GaAl5PAs5 in P3m1 / SevenNet-l3i5 (machine-learned potential) / bulk modulus: 80 GPa
B20 CoSi in P213 / r2SCAN / bulk modulus: 246 GPa [expt.: bulk modulus 207 GPa]
C15 CaIr2 / vdW-DF2 / bulk modulus: 132 GPa
PtRuGeSi in Pm / SevenNet-l3i5 (machine-learned potential) / bulk modulus: 169 GPa
Co3PdSi4 in R3 / PET-OMat-S (machine-learned potential) / bulk modulus: 199 GPa
Au1 In2 Sb3 in Imm2 / r2SCAN / bulk modulus: 47 GPa
wurtzite zinc(II) oxide / PBE / bulk modulus: 129 GPa [expt.: bulk modulus 143 GPa]
Cr1 Mo1 N4 W2 in P-3m1 / PBEsol (remark: doubtful) / bulk modulus: 386 GPa
Cu in Fm-3m / rev-vdW-DF2 / bulk modulus: 148 GPa [expt.: bulk modulus 140 GPa (fcc)]
L12 TiZn3 / PBE / bulk modulus: 99 GPa
B1 C2 Tl2 in I4/mmm / PET-MAD-S 1.6 (machine-learned potential) / bulk modulus: 62 GPa
CaAl2 in Fd-3m, on the lattice of CaIr2 / PBE / bulk modulus: 106 GPa
N1 Si1 V2 in P4/mmm / PET-OMat-S (machine-learned potential) (remark: not the ground state) / bulk modulus: 184 GPa
zinc-blende magnesium selenide, on the lattice of AgSe / PBEsol / bulk modulus: 58 GPa [expt.: MgSe (Fm-3m): bulk modulus 62.8 GPa (powder, energy-dispersive X-ray diffraction under pressure)]
Cd2 Hg1 Te3 in P3m1 / Stillinger-Weber (force field) / bulk modulus: 43 GPa
cubic perovskite lead metastannate in Pm-3m / PBEsol / bulk modulus: 158 GPa
Al2 Pb1 in I4/mmm / rev-vdW-DF2 (remark: doubtful: it relaxed to a cell whose proportions differ from the given one's by over 8%) / bulk modulus: 43 GPa
GaBNP in P3m1 / PBE / bulk modulus: 155 GPa
Ta2W3 in C2/m / PET-OMat-S (machine-learned potential) / bulk modulus: 248 GPa
Ag in Fm-3m / MACE-MPA-0 (machine-learned potential) / bulk modulus: 82 GPa [expt.: bulk modulus 100 GPa (fcc, commercial purity)]
Be1 Cd5 S3 Se3 in P3m1 / MACE-MPA-0 (machine-learned potential) / bulk modulus: 49 GPa
zirconium monosilicide in Fm-3m / r²SCAN+rVV10 / bulk modulus: 118 GPa
Al3PAs2 in Imm2 / GFN1-xTB (tight binding) / bulk modulus: 68 GPa
Co1 Li2 Mn1 P2 in P-4m2 / PET-OMat-S (machine-learned potential) / bulk modulus: 72 GPa